NbPtS4, ultrathin sheet, isotropic in-plane strain of +4.8%
functional: PBE
vacuum work function: 5.57 eV

ordered Si1.5Ge0.5C [I-4m2]
functional: PBE
V/N: 13.4 Å³/atom

VWC [Pmn2_1]
functional: PBEsol
density of states N(E) averaged over approximately EF ± 0.2 eV: 0.515 states/eV per atom

Pt2ReGa [Fm-3m], on the lattice of Pt2MnGa
functional: WC
net spin moment: 0.00 Bohr magnetons per atom

W3O8 [Cmmm], (001)-plane biaxial strain: +1.5%
functional: CHGNet 0.3.0 (machine-learned potential)
V/N: 12.5 Å³/atom

rock-salt ScS
functional: LDA
remark: without LO-TO splitting
top zone-centre optical mode: 338 cm-1

CoGe2 [I4/mmm]
functional: r2SCAN
density of states N(E) averaged over approximately EF ± 0.2 eV: 0.526 states/eV per atom
average vF: 5.292 10⁵ m/s

ThPb [R-3m]
functional: PBEsol
formation energy per atom: -0.23 eV/atom

Al3PAs2 [Cmc2_1], +3% uniaxial deformation along [010]
functional: PBEsol
V/N: 22.3 Å³/atom

KLaRu2O6 [P4/mmm]
functional: PBEsol
unit-cell edge length a: 3.950 Å
lattice constant c: 7.640 Å
density: 6.635 g cm⁻³
average distance from each atom to its closest neighbor: 2.091 Å
shortest center-to-vertex distance in the O coordination polyhedron: 1.861 Å
longest O bond length in the first coordination shell: 1.993 Å

YScGaN3 [Imm2]
functional: r2SCAN
me*: 0.39 m_e

Al4P2AsSb [R3m]
functional: GFN1-xTB (tight binding)
Hill shear modulus: 16.78 GPa
polycrystalline Young's modulus (Hill): 46.58 GPa
elastic stiffness coefficient c11: 108.3 GPa
elastic stiffness coefficient c12: 60.20 GPa
elastic stiffness coefficient c13: 39.94 GPa
elastic stiffness coefficient c33: 127.8 GPa

CsKAgAuCl6 [F-43m]
functional: PBE
V/N: 27.6 Å³/atom

CoNiGeSi [P2_1]
functional: PBEsol
shortest center-to-vertex distance in the Si coordination polyhedron: 2.306 Å
longest Si bond length in the first coordination shell: 2.844 Å

wurtzite GaAs [P6_3mc], +1.5% uniaxial deformation along [0001]
functional: MACE-MPA-0+D3(BJ) (machine-learned potential)
min. optical phonon freq. at Γ (imag. as negative): 66.79 cm-1

ordered GeS0.5Se0.5 [P2_1/m], (001)-plane biaxial strain: +2.4%
functional: GW (G0W0 from PBE)
theoretical energy gap: 1.47 eV
expt.: unstrained GeS0.5Se0.5 (alloy, Pnma): band gap 1.28 eV (optical absorption)

InPO4 [Pnma]
functional: PBEsol
formation energy per atom: -2.11 eV/atom

InGa2As3 [Imm2], (010)-plane biaxial strain: -0.5%
functional: PBEsol
V/N: 24.2 Å³/atom

SnZnO2 [P3m1]
functional: SevenNet-0 (machine-learned potential)
formation energy per atom: -1.19 eV/atom

MgZnO2 [Pmc21], +1.6% uniaxial strain along [100], other dimensions held
functional: r2SCAN
elastic strain energy: 1.827 meV/atom
uniaxial stress (+ tensile, − compressive): 3.237 GPa

Cs2LiBiCl6 [Fm-3m]
functional: PBEsol
me*: 0.69 m_e

YAlN2 [Pm]
functional: PBEsol
density: 5.086 g cm⁻³
average distance from each atom to its closest neighbor: 2.096 Å
unit-cell edge length a: 5.883 Å
b: 3.114 Å
lattice constant c: 7.714 Å
lattice parameter β (conventional cell): 94.08 deg

Cd4SeTe3 [P3m1], +2% biaxial strain in the (0001) plane, other dimensions held
functional: PBE
elastic strain energy: 7.026 meV/atom
average in-plane stress (tensile positive): 1.528 GPa

ordered Hf0.5Ti0.5Se2 [P-3m1], +3% uniaxial deformation along [11-20]
functional: rev-vdW-DF2
density of states N(E) averaged over approximately EF ± 0.2 eV: 0.217 states/eV per atom
elastic strain energy: 6.240 meV/atom
uniaxial stress (+ tensile, − compressive): 2.909 GPa